DFT results

Sr2HfRuO6 in P4/mmm by DFT-PBE (remark: doubtful: it includes the strain energy of another functional's geometry) → formation energy per atom -2.66 eV atom⁻¹
simple cubic Bi in Pm-3m by DFT-PBE (remark: doubtful) → mean Fermi speed 16.38 10⁵ m/s
AuTaO4 in P2/c by DFT-PBE → crystal density 9.454 g/cm3, mean nearest-neighbour (NN) spacing 1.967 Å, a 4.854 Å, b 6.141 Å, unit cell dimension c 5.225 Å, lattice angle β of the conventional cell 94.60 degrees
AgBiV4O12 in P-1, +3% uniaxial strain along [010] by DFT-PBE → atomic volume 15.7 Å³/atom
InGa₂Sb₂As in P3m1 by MACE-MPA-0 (machine-learned potential) → atomic volume 30.0 Å³/atom
WC-type niobium nitride by AM05 → density of states within about 0.2 eV of the Fermi energy 0.119 states/eV per atom, relative energy (rocksalt phase = 0) -174.6 meV atom⁻¹
In₂AlPAs₂ in Cm, under 2 GPa pressure by DFT-PBEsol → calculated smallest direct gap 0.588 eV
tetragonal TlS in I4/mcm by DFT-r2SCAN → atomic volume 26.7 Å³/atom [experiment: volume = 25.76 Å³/atom (diffraction)]
ordered FeGe₀.₂₅Si₀.₇₅ in R3, (0001) plane strained biaxially by +3%, remaining dimensions unchanged by MACE-MPA-0 (machine-learned potential) → strain energy per atom 23.84 meV atom⁻¹, average in-plane stress (σ_xx + σ_yy)/2 (tensile > 0) 10.24 GPa
nickeline (nickel arsenide) in P6₃/mmc by DFT-r2SCAN → density of states within about 0.2 eV of the Fermi energy 0.492 states/eV per atom, mean Fermi speed 6.004 10⁵ m/s
ordered Na₀.₂₅Li₀.₇₅H in Pmmm by DFT-PBE → calculated smallest direct gap 3.494 eV
titanium dioxide(B), uniaxial strain ε = -0.75% along [010] by DFT-PBEsol → calculated energy gap 2.81 eV [experiment: TiO2 (TiO2 (B), C2/m): band gap = 3.0 eV (n-type)]
WSeTe in Cm, +1.6% biaxial strain in the (001) plane, other dimensions held by rVV10 → directional harmonic mean hole mass ⟨1/m_h*⟩⁻¹ 1.192 mₑ, strain energy per atom 4.017 meV atom⁻¹, average in-plane stress (σ_xx + σ_yy)/2 (tensile > 0) 1.590 GPa
PbAl₂HfO₆ in Imm2, under biaxial strain of -2% in the (010) plane by DFT-PBE → electron band mass 1.12 mₑ
Hg5SSe2Te2 in Imm2 by DFT (LDA) → formation energy per atom -0.18 eV atom⁻¹
ordered NiGe₀.₅Si₀.₅ in P2₁ by DFT-r2SCAN → density of states within about 0.2 eV of the Fermi energy 0.340 states/eV per atom
LiGdGe2O6 in C2/c by PBE+U → atomic volume 13.7 Å³/atom
ordered InSbSe₁.₅Te₁.₅ in Imm2 by DFT-PBEsol → formation energy per atom -0.18 eV atom⁻¹
GaB₄N₄P in R3m by PET-OMat-S (machine-learned potential) (remark: without LO-TO splitting) → highest phonon wavenumber at q = 0 (without LO–TO splitting) 1184 cm^-1
C15 ScAl₂, under 9 GPa pressure by DFT-r2SCAN → atomic volume 16.6 Å³/atom
ordered PbZr₀.₅Ti₀.₅O₃ in Amm2, under biaxial strain of +2.25% in the (001) plane by DFT-PBEsol → a 4.111 Å, b 8.188 Å, unit cell dimension c 8.148 Å, crystal density 7.864 g/cm3, mean nearest-neighbour (NN) spacing 2.053 Å, shortest Pb–neighbor distance in the first coordination shell 2.432 Å
Ga2PSb in P-4m2 by DFT-PBEsol → G_Hill 38.89 GPa, aggregate Young's modulus Y (VRH) 97.29 GPa, elastic stiffness c11 125.6 GPa, elastic stiffness c12 23.06 GPa, elastic stiffness c13 46.03 GPa, elastic stiffness c33 104.6 GPa
Na5LiS6 in Amm2 by DFT-PBE → calculated smallest direct gap 1.587 eV
PtP₂SnSe₆ in C2 by GW (G₀W₀@PBE) → calculated smallest direct gap 1.311 eV